DFT results

| Compound | Symmetry | System | Method | V/N [Å^3/atom] | experiment |
|---|---|---|---|---|---|
| orthorhombic MoTaB2 | Amm2 | - | OFR2 | 10.7 | - |
| In4P3N | R3m | - | GGA-PBEsol | 22.8 | - |
| cubic Cu3Ga | Pm-3m | - | LDA | 11.6 | - |
| rhombohedral TiPbSc2O6 | R3 | +1.2% biaxial strain in the (0001) plane | r2SCAN+rVV10 | 12.5 | - |
| RbSbO2 | C2/c | - | r²SCAN | 21.0 | - |
| LiCuIn2Se4 | I-42m | - | GGA-PBEsol | 24.8 | - |
| cubic InZnCu | F-43m | - | LDA | 16.9 | - |
| tetragonal Zn3YMg2 | P4/mmm | - | optB88-vdW | 18.9 | - |
| tetragonal NaLaOS | P4/nmm | - | SevenNet-l3i5 (machine-learned potential) | 20.0 | - |
| hexagonal AlTi4MgC2 | P-6m2 | - | r2SCAN+SOC | 14.6 | - |
| LiNbO2 | P63/mmc | +1% biaxial strain in the (10-10) plane | GGA-PBEsol | 9.6 | unstrained LiNbO2 (P63/mmc): volume 9.66 Å³/atom (diffraction) |
| Cu2InGaS4 | I-4 | +1.5% uniaxial strain along [110] | r²SCAN | 20.0 | - |
| monoclinic SnLiKS2 | C2/m | at 2 GPa | PET-MAD-S 1.6+D3(BJ) (machine-learned potential) | 23.4 | - |
| orthorhombic Bi2Te5 | Fdd2 | - | PET-OMat-S (machine-learned potential) | 39.2 | - |
| W3MoS8 | P-6m2 | - | rVV10 | 18.6 | - |
| monoclinic C2CdN2S2 | P2_1/c | - | MACE-MPA-0+D3(BJ) (machine-learned potential) | 17.8 | - |
| HfFeIrAl | F-43m | - | LDA | 14.0 | - |
| orthorhombic CdSr2O3 | Imm2 | +1.6% biaxial strain in the (001) plane | OFR2 | 16.0 | - |
| cubic ZrZn6O8 | Fm-3m | - | PBEsol+U+D3(BJ)-ATM | 10.5 | - |
| MgRuSi2O6 | C2/m | - | r²SCAN | 10.6 | - |
| monoclinic Ti2SnS6 | C2/m | - | rVV10 | 21.6 | - |
| BaPdCuGa | R3m | -3% biaxial strain in the (0001) plane | GGA-PBEsol | 21.8 | - |
| tetragonal RuZnCaSi2 | I-4m2 | - | r2SCAN-L | 16.9 | - |
| trigonal PtSn2SSe5 | P3m1 | at 4 GPa | vdW-DF3-opt2 | 21.7 | - |
| tetragonal CdMgLi2As2 | P-4m2 | - | r²SCAN | 20.0 | - |
| PbSe2 | I4/mcm | - | r²SCAN | 27.3 | - |
| SrAl | Cmcm | - | GGA-PBEsol | 32.6 | - |
| RuRh2In | Fm-3m | - | MACE-MPA-0 (machine-learned potential) | 15.9 | - |
| hexagonal Zn2CuLi | P6_3/mmc | - | PET-MAD-S 1.6 (machine-learned potential) | 14.4 | - |
| fluorite-type CoSi2 | Fm-3m | +1% biaxial strain in the (110) plane | GGA-PBEsol | 12.6 | unstrained CoSi2 (Fm-3m): volume 12.87 Å³/atom (diffraction) |
| Ge2STe | Cm | -0.5% biaxial strain in the (001) plane | LDA | 22.3 | - |
| monoclinic Cd3BeTe4 | Cm | - | r²SCAN | 31.8 | - |